First-principles data

Measurements on unstrained Ba3CoNb2O9 (P-3m1) find a saturation moment per atom of 0.14 μB (powder, in a saturating field, 0.64 K, high-field VSM). DFT-PBEsol predicts that barium cobalt niobate (Ba<sub>3</sub>CoNb<sub>2</sub>O<sub>9</sub>) [P-3m1] (shear strain of +6.75% between the [0001] and [11-20] directions) has a net magnetic moment μ of 0.2 μB/atom.

mBEEF gives Co<sub>2</sub>PdSiO<sub>4</sub> [Fmm2] (+3% (001) biaxial strain) a net magnetic moment μ of 0.8 μB/atom.

DFT (LDA) predicts that chromium nitride (CrN) [I4/mmm] (-2% [100] uniaxial strain) has a net magnetic moment μ of 0.0 μB/atom.

DFT (r2SCAN) predicts that Li2MnZrSe4 [P2/m] (spins ferromagnetic) has a net magnetic moment μ of 0.6 μB/atom.